Computed values

Compound & Space group & Case & Method & Remark & Result & lab value \\
\hline
BaSrCuO2F2 & Cmcm & - & r²SCAN & - & volume 16 Å³/atom & - \\
MnFe3Co2Pt4 & Pmm2 & - & optB86b-vdW & - & density of states within about 0.2 eV of the Fermi level 1.154 states/eV per atom; spin polarisation near the Fermi level -46.77 %; largest spin moment on one atom 3.115 μB & - \\
AuNCO & Pm & on the lattice of AgNCO & GW (G0W0 from HSE06) & - & calculated band gap 1.4 eV & - \\
CoIn6 & P4/mmm & +2% [100] uniaxial strain & r²SCAN & - & volume 23 Å³/atom & - \\
CaPdPO6 & P312 & -1.2% biaxial strain in the (0001) plane & r²SCAN & doubtful: the average over energy may be far from the value at the Fermi level itself, and can even change the other way & density of states within about 0.2 eV of the Fermi level 0.651 states/eV per atom & - \\
Co2Pt2Ni3 & C2/m & +2.4% [010] uniaxial strain & HSE03 & - & calculated band gap 0.0 eV & - \\
NbMo3Se7Te & P3m1 & -2% isotropic strain within the (0001) plane & HSE06+D3(BJ) & - & density of states within about 0.4 eV of the Fermi level 0.242 states/eV per atom & - \\
HgPbSeTe & R3m & - & WC & doubtful: the gap is so narrow that the bands may be crossed or inverted & calculated smallest direct gap 0.400 eV & - \\
Sc2PBi & P6_3/mmc & - & r²SCAN & - & bulk modulus 80 GPa & - \\
NiS2 & Pnnm & - & r²SCAN & - & calculated band gap 0.0 eV & NiS2 (cubic pyrite, Pa-3): band gap = 0.3 eV (300 K, optical studies) \\
Pt5Al7 & Amm2 & - & EAM (force field) & - & lowest optical phonon at the zone centre (negative if imaginary) 59.25 cm⁻¹ & - \\
TiV4Mo & F-43m & - & PET-OMat-S (machine-learned potential) & - & bulk modulus 172 GPa & - \\